Lattice constant c, by material and method

### SrNi12B6 (R-3m)
| source | value | notes |
|---|---|---|
| DFT-r2SCAN | 7.368 Å | calculated |
| measured | 7.455 Å | diffraction |

### SrGaSiH (P3m1)
| source | value | notes |
|---|---|---|
| DFT-HSE06 | 4.984 Å | calculated |
| DFT-PBEsol | 4.843 Å | calculated |
| DFT-PBE | 4.992 Å | calculated |
| DFT-r2SCAN | 4.988 Å | calculated |
| measured | 5.003 Å | diffraction |

### PbSb4Te7 (P-3m1)
| source | value | notes |
|---|---|---|
| rVV10 | 24.19 Å | calculated |
| PBE+D3(BJ) | 23.64 Å | calculated |
| measured | 24.017 Å | trigonal |

### α-MgCl2 (R-3m)
| source | value | notes |
|---|---|---|
| r²SCAN+D3(BJ) | 17.42 Å | calculated |
| HSE06+D3 | 18.03 Å | calculated |
| rVV10 | 17.41 Å | calculated |
| PBE+D3(BJ) | 17.57 Å | calculated |
| rev-vdW-DF2 | 17.45 Å | calculated |
| measured | 17.795 Å | chloromagnesite, 298 K, X-ray diffraction |
| measured | 17.75 Å | CdCl2 type |
| measured | 17.63 Å | chloromagnesite, X-ray diffraction |

### TlNdTe2 (R-3m)
| source | value | notes |
|---|---|---|
| DFT-PBEsol | 23.8 Å | calculated |
| measured | 24.22 Å | α-NaFeO2 type |

### octahydridosilsesquioxane (Si2O3H2) (R-3)
| source | value | notes |
|---|---|---|
| HSE06+D3 | 15.18 Å | calculated |
| measured | 15.149 Å | 29 K, diffraction |
| measured | 15.162 Å | single crystal, 100 K, single-crystal X-ray diffraction |
| measured | 15.357 Å | diffraction |

### Er2Ni12As7 (P-6)
| source | value | notes |
|---|---|---|
| DFT-PBE | 3.82 Å | calculated |
| measured | 3.798 Å | diffraction |

### BaCoO2 (P3121)
| source | value | notes |
|---|---|---|
| DFT-r2SCAN | 6.748 Å | calculated |
| DFT-PBEsol | 6.751 Å | calculated |
| DFT (LDA) | 6.647 Å | calculated |
| PBE+U | 6.754 Å | calculated |
| DFT-HSE06 | 6.728 Å | calculated |
| measured | 6.73 Å | diffraction |

### CrNiAs (P-62m)
| source | value | notes |
|---|---|---|
| DFT-PBEsol | 3.587 Å | calculated |
| DFT (LDA) | 3.605 Å | calculated |
| DFT-PBE | 3.623 Å | calculated |
| measured | 3.659 Å | 298 K, powder X-ray diffraction |
| measured | 3.654 Å | diffraction |

### EuAg2Si2 (I4/mmm)
| source | value | notes |
|---|---|---|
| DFT-PBEsol | 10.48 Å | calculated |
| measured | 11.14 Å | diffraction |

### LaZnSbO (P4/nmm)
| source | value | notes |
|---|---|---|
| DFT-r2SCAN | 9.6 Å | calculated |
| DFT-PBE | 9.649 Å | calculated |
| DFT (LDA) | 9.316 Å | calculated |
| measured | 9.538 Å | ZrCuSiAs type, tetragonal, 300 K, X-ray diffraction |

### LaAl4 (I4/mmm)
| source | value | notes |
|---|---|---|
| DFT-r2SCAN | 11.19 Å | calculated |
| DFT-PBE | 11.27 Å | calculated |
| DFT-PBEsol | 11.26 Å | calculated |
| measured | 10.21 Å | D1_3 |
| measured | 10.23 Å | BaAl4 type |

### EuFe4Al8 (I4/mmm)
| source | value | notes |
|---|---|---|
| DFT-PBEsol | 4.978 Å | calculated |
| PBE+U | 5.055 Å | calculated |
| measured | 5.084 Å | CeMn4Al8 type |

### Mn2As (P-62m)
| source | value | notes |
|---|---|---|
| DFT-PBE | 3.448 Å | calculated |
| measured | 3.678 Å | Fe2P type |

### ice VIII (H2O)
| source | value | notes |
|---|---|---|
| PBE+D3(BJ) | 6.766 Å | calculated |
| measured | 6.99 Å | ice VIII, 110 K, metastable at atmospheric pressure |

### PuB2C (R-3m)
| source | value | notes |
|---|---|---|
| DFT-PBEsol | 10.61 Å | calculated |
| measured | 10.818 Å | ThB2C-type rhombohedral, single crystal, 295 K, hexagonal setting, single-crystal X-ray diffraction |